Simulation summary

ScAuGe in P63mc, (10-11) facet
functional: DFT (r2SCAN)
surface formation energy: 1.37 J m⁻²

Os2TaAl in Fm-3m, (211) surface
functional: r2SCAN+rVV10
work function Φ: 4.36 eV

Ti4SiN2 in Cmcm
functional: DFT (r2SCAN)
net spin moment: 0.00 μB/atom

Hg2ScIn3Sn2S12 in C2/m
functional: r2SCAN+rVV10
K0: 57 GPa

Cd2Be3Se5 in C2
functional: hybrid DFT (HSE06)
theoretical band-gap energy: 3.15 eV

Ho2AlGe2 in Immm, (112) surface
functional: DFT (r2SCAN)
work function Φ: 3.81 eV

Ba6Sc2Al3IrO15 in P-6m2, (10-10) surface
functional: DFT (r2SCAN)
remark: may be polar
surface formation energy: 1.11 J m⁻²

CsV3O6 in P21/m, (001) facet
functional: DFT (r2SCAN)
surface formation energy: 0.27 J m⁻²

Ca12RhCu11As12 in P-62m, (10-12) facet
functional: DFT (r2SCAN)
surface formation energy: 1.06 J m⁻²

In(CN2)F in Cmmm
functional: hybrid DFT (HSE06)
theoretical minimum direct band gap: 2.47 eV
theoretical fundamental gap including spin–orbit effects: 2.23 eV

CaVO2 in R-3m
functional: r2SCAN+U
density: 4.40 g/cm^3
formation energy with respect to competing phases: 26 meV per atom

Cr3VO6 in R-3, (10-14) facet
functional: r2SCAN+U
ionisation energy: 4.60 eV

TaW5Si2 in Pmma
functional: DFT (r2SCAN)
shear modulus G: 154 GPa
Young's modulus (Y): 389 GPa

MgTi5Al4 in P4/m
functional: DFT (r2SCAN)
density: 3.67 g/cm^3
formation energy with respect to competing phases: 56 meV per atom
cohesion energy: 4.26 eV per atom
DOS at the Fermi level: 0.44 per eV per atom

Cd5(SH)2S3Br2 in P21/m
functional: HSE06+D3
net spin moment: 0.00 μB/atom

Cs2Sc3O2N2 in P21/m
functional: r2SCAN+rVV10
E_f: -2.29 eV per atom

Ca3N22 in Cmmm
functional: DFT (r2SCAN)
net spin moment: 0.00 μB/atom

Ag25Bi3O18 in P-3
functional: hybrid DFT (HSE06)
theoretical band-gap energy: 1.10 eV

GaAl3O6 in R3
functional: hybrid DFT (HSE06)
theoretical band-gap energy: 6.84 eV
lab value: GaAl3O6 (alloy, R-3c): band gap = 7.88 eV (film, XPS energy-loss onset)

Ta28HgTe4Se4 in P-42m
functional: r2SCAN+rVV10
shear modulus G: 28 GPa
Young's modulus (Y): 71 GPa

Ta9Ir8Si8 in F-43m, no spin
functional: DFT (r2SCAN)
E_f: -0.68 eV per atom

La3GaHf5Se3S10 in C2/m
functional: DFT (r2SCAN)
elongation of the equilibrium crystal shape: 1.17
dominant facet family's share of the equilibrium crystal shape (ECS) area: 90 %

CaGa2As2 in R-3m
functional: r2SCAN+rVV10
K0: 64 GPa

Zn2PdO4 in Cmmm
functional: hybrid DFT (HSE06)
volume: 11.2 A^3/atom

Cs2Pb2Ti2O7 in P-3m1
functional: DFT (r2SCAN)
volume: 21.3 A^3/atom

Sr10Ca2Ga4Al10O32Te in I-4, (130) surface
functional: DFT (r2SCAN)
surface formation energy: 1.07 J m⁻²

MnTi4SnO12 in Cmmm
functional: r2SCAN+U
density: 4.88 g/cm^3
formation energy with respect to competing phases: 34 meV per atom

YCoO3 in P21/m
functional: r2SCAN+U
density: 5.73 g/cm^3
formation energy with respect to competing phases: -10 meV per atom

Ba3Y2O6 in Cmce
functional: DFT (r2SCAN)
density: 5.50 g/cm^3
formation energy with respect to competing phases: 54 meV per atom
cohesion energy: 6.08 eV per atom

SrYPd6B in F-43m, (111) surface
functional: DFT (r2SCAN)
surface formation energy: 1.17 J m⁻²

Tc3Al5B in Cmcm
functional: DFT (r2SCAN)
density: 6.15 g/cm^3
formation energy with respect to competing phases: 55 meV per atom
cohesion energy: 5.23 eV per atom
DOS at the Fermi level: 0.44 per eV per atom

Nb2O5 in Pnma
functional: hybrid DFT (HSE06)
theoretical minimum direct band gap: 4.46 eV
lab value: Nb2O5 (orthorhombic, Pbam): band gap = 3.5 eV